First-principles data

Formula & Symmetry & System & Theory & Remark & Result & experimental value \\
\hline
intermetallic TaCu$_{6}$Ni$_{2}$ & C2/m & - & r2SCAN & - & near-Fermi-level density of states (DOS, window half-width ≈ 0.2 eV) 0.384 states/eV per atom & - \\
NiIn5 & I4/mcm & +1.5% biaxial strain in the (001) plane & LDA & - & near-Fermi-level density of states (DOS, window half-width ≈ 0.4 eV) 0.361 states/eV per atom & - \\
NbCoGe & Pnma & - & vdW-DF2 & - & near-Fermi-level density of states (DOS, window half-width ≈ 0.4 eV) 0.621 states/eV per atom & - \\
TiS$_{2}$ (titanium sulfide) & Pa$\bar{3}$ & - & r2SCAN+D3(BJ) & - & crystallographic density D$_{x}$ 3.498 g/cm3; mean nearest-neighbour distance 2.447 Å; a 5.969 Å; minimum distance from Ti to any other atom 2.447 Å & TiS2 (P-3m1): density = 3.22 g/cm³ (approximate) \\
Mn2Ga5 & P4/mbm & +2.4% biaxial strain in the (110) plane & PBEsol & - & atomic volume 14.7 Å^3/atom & unstrained Mn2Ga5 (P4/mbm): volume = 15.19 Å³/atom (293 K, diffraction) \\
Co3Mn2Pd2Ni & P-4m2 & - & WC & - & net spin moment 1.46 Bohr magnetons per atom & - \\
TaMoAsP & Imm2 & -0.75% uniaxial strain parallel to [100] & r2SCAN & - & a 3.284 Å; lattice constant b 3.382 Å; length of lattice vector c 11.43 Å; crystallographic density D$_{x}$ 10.02 g/cm3; mean nearest-neighbour distance 2.502 Å; minimum distance from Ta to its nearest neighbors 2.522 Å & - \\
Ti$_{3}$PtO (titanium platinum oxide) & Pm$\bar{3}$m & - & AM05 & doubtful & atomic volume 13.2 Å^3/atom & - \\
Zn$_{4}$P$_{6}$N$_{12}$S & I$\bar{4}$3m & - & evGW0@r2SCAN & - & calculated bandgap 6.15 eV & - \\
CBrAs & R3m & - & rVV10 & - & formation energy 0.87 eV/atom & - \\
ordered GaTe$_{0.5}$S$_{0.5}$ & R3m & -1% uniaxial strain parallel to [1$\bar{1}$00] & rev-vdW-DF2 & doubtful & hole effective mass (harmonic mean over directions) 0.363 mₑ & - \\
YCuO3 & R-3c & +0.8% biaxial strain in the (0001) plane & HSE06 & - & near-Fermi-level density of states (DOS, window half-width ≈ 0.2 eV) 0.167 states/eV per atom; elastic strain energy 1.528 meV atom⁻¹; mean in-plane stress (negative in compression) 2.812 GPa & - \\
MnPt5 & Cmmm & - & PBEsol & - & formation energy -0.22 eV/atom & - \\
Ga$_{2}$AlAsP$_{2}$ & C222$_{1}$ & - & LDA & doubtful: it includes the strain energy of another functional's geometry & formation energy -0.42 eV/atom & - \\
SnTe (tin telluride) & P6$_{3}$/mmc & - & r2SCAN & - & atomic volume 32.9 Å^3/atom & SnTe (Fm-3m): volume = 31.55 Å³/atom (diffraction) \\
MnNiV$_{2}$O$_{7}$ (manganese nickel vanadium oxide) & C2 & -4.5% uniaxial strain parallel to [001] & MACE-MPA-0 (machine-learned potential) & not the ground state & elastic strain energy 8.136 meV atom⁻¹; σ (uniaxial, tension positive) -4.171 GPa & - \\
Cu$_{2}$TiTe$_{3}$ (copper titanium telluride) & P2$_{1}$/m & - & rVV10 & - & lowest zone-center optical phonon frequency (negative if imaginary) 44.01 cm^-1 & - \\
MgSnPSb & I2$_{1}$2$_{1}$2$_{1}$ & - & PBEsol & - & atomic volume 29.1 Å^3/atom & - \\
Zr2Pt2GaBi & I-42d & - & PBEsol & doubtful & average ε$_{∞}$ 19.44; n$_{avg}$ (long-wavelength limit, mean over directions) 4.409 & - \\
Ba$_{2}$SnO$_{2}$S$_{2}$ & P2$_{1}$/m & - & PBEsol & - & formation energy -1.91 eV/atom & - \\
Ca$_{2}$Co$_{2}$N$_{3}$ (calcium cobalt nitride) & C2/m & pressurized to 10 GPa & r2SCAN & - & net spin moment 0.21 Bohr magnetons per atom & - \\
intermetallic PtIn$_{3}$ & I4/mmm & - & HSE12 & - & atomic volume 20.8 Å^3/atom & - \\
Ge4Se3Te & Pm & -0.8% uniaxial strain along [010] & optPBE-vdW & doubtful & m$_{e}$* 0.31 mₑ & - \\
Cs$_{2}$InH$_{5}$ (cesium indium hydride) & P4/mmm & +2% uniaxial strain parallel to [110] & HSE06 & - & average lateral strain -0.578 % & - \\